Calculated properties

[DFT-r2SCAN] Mg3Hf2O7 in Cmc21, +3% biaxial strain in the (001) plane: cell volume per atom = 12 Å³ per atom
[PBE+D3(BJ)] rock-salt CsCl in Fm-3m: ε(0) = 6; vs observed: CsCl (phase not stated): static permittivity 7.2 (single crystal, low frequency)
[PET-OMat-S (machine-learned potential)] ordered InTe0.5S0.5 in Ima2: E_f = -0.4 eV/atom
[DFT-PBEsol] Al3In2NP4 in Cm, -1% biaxial strain in the (010) plane: distance from N to its farthest first-shell neighbor = 2.196 Å, lattice strain Δd/d_0 of the (010) planes = 0.699 %
[DFT-PBEsol] La2PbSnO6 in R-3: a = 6.153 Å, unit-cell parameter c = 14.53 Å, crystallographic density D_x = 7.316 g/cm3, mean nearest-neighbour (NN) spacing = 2.180 Å
[PET-OMat-S (machine-learned potential)] ordered PtSi0.25Ge0.75 in Pm, -1.2% biaxial strain in the (001) plane: cell volume per atom = 18 Å³ per atom
[DFT-PBEsol] Ni3PtSi4Ti4 in Pm, -1.2% biaxial strain in the (001) plane: cell volume per atom = 13 Å³ per atom
[DFT-PBE] SnTi3 in Pm-3m (remark: without LO-TO splitting): ω_max(Γ) = 237 1/cm
[DFT (LDA)] ordered Zn0.25Cd0.75O in P-43m, -0.5% biaxial strain in the (111) plane: strain energy = 0.334 meV/atom, half-trace of the in-plane stress tensor (compression negative) = -0.737 GPa
[GLLB-SC] Li4SiGeO6 in Cm, -2.4% uniaxial strain along [001] (remark: doubtful: the differences between the cells may be largely numerical noise or rounding): m_h* (harmonic average over directions) = 2.723 m0
[DFT-r2SCAN] Br2MnO2Ti in Pmm2 (remark: doubtful: the gap is so narrow that the bands may be inverted): average electron effective mass = 0.93 m0
[rev-vdW-DF2] Cd2Ga2O5 in P-3m1, at 2 GPa: calculated minimum direct band gap = 0.881 eV
[DFT-PBEsol] hafnium mononitride in P-6m2, at 5 GPa (remark: doubtful): average Fermi velocity = 3.559 10⁵ m/s
[PBE+D3(BJ)] HfPtS2Se2 in Pm, -2% uniaxial strain along [010]: a = 5.832 Å, lattice constant b = 3.576 Å, unit-cell parameter c = 5.975 Å, crystallographic density D_x = 7.936 g/cm3, mean nearest-neighbour (NN) spacing = 2.471 Å, shortest Hf–X distance (X in the first shell) = 2.479 Å
[DFT-PBEsol] perovskite-type rubidium niobate in Amm2, -4.5% biaxial strain in the (001) plane: strain energy = 60.78 meV/atom, half-trace of the in-plane stress tensor (compression negative) = -16.40 GPa
[MACE-MPA-0 (machine-learned potential)] HgS3Zn2 in P3m1 (remark: without LO-TO splitting): ω_max(Γ) = 311 1/cm
[DFT-PBE] Co7Fe2Ni in P3m1, +3% biaxial strain in the (0001) plane: lattice strain Δd/d_0 of the (0001) planes = -1.870 %
[DFT-PBEsol] AsGaInP in P3m1, at 3 GPa: a = 3.995 Å, unit-cell parameter c = 6.663 Å, crystallographic density D_x = 5.237 g/cm3, mean nearest-neighbour (NN) spacing = 2.436 Å, shortest P–X distance (X in the first shell) = 2.407 Å, distance from P to its farthest first-shell neighbor = 2.513 Å
[PET-OMat-S+D3(BJ) (machine-learned potential)] AlAsGa3P3 in Cm, +2% biaxial strain in the (001) plane: strain energy = 7.430 meV/atom, half-trace of the in-plane stress tensor (compression negative) = 2.794 GPa
[DFT-PBE] t-hafnia, +2.25% biaxial strain in the (001) plane, other dimensions held: strain energy = 19.69 meV/atom, half-trace of the in-plane stress tensor (compression negative) = 12.12 GPa
[DFT-PBEsol] AgCoCuPd in P3m1, +2.4% biaxial strain in the (0001) plane, other dimensions held (remark: doubtful): strain energy = 14.95 meV/atom
[GFN1-xTB (tight binding)] wurtzite cuprous chloride in P63mc, -0.8% uniaxial strain along [1-100] (remark: without LO-TO splitting): ω_max(Γ) = 256 1/cm; vs observed: unstrained CuCl (F-43m): highest zone-centre phonon 166 cm⁻¹ (4.2 K, inelastic neutron scattering)
[PET-OMAD-S (machine-learned potential)] Mg2TiGeO6 in R3, -3% biaxial strain in the (0001) plane: strain energy = 23.22 meV/atom, half-trace of the in-plane stress tensor (compression negative) = -12.93 GPa
[DFT-PBEsol] Ag2KPS4 in I-42m, +3% biaxial strain in the (100) plane: calculated minimum direct band gap = 1.902 eV